Computed values

Crystal & Space group & experimental value & Method & Remark & Result \\
\hline
Tl6SI4 & P4/mnc, tetragonal & volume 36.69 Å³/atom (293 K, diffraction) & BLYP & it relaxed far from the starting structure & cell volume per atom 50.5 Å^3/atom \\
rhombohedral indium monoselenide & - & smallest direct gap 1.35 eV (rhombohedral) & r2SCAN0 & - & calculated smallest valence-to-conduction band separation at the same k-point 2.11 eV \\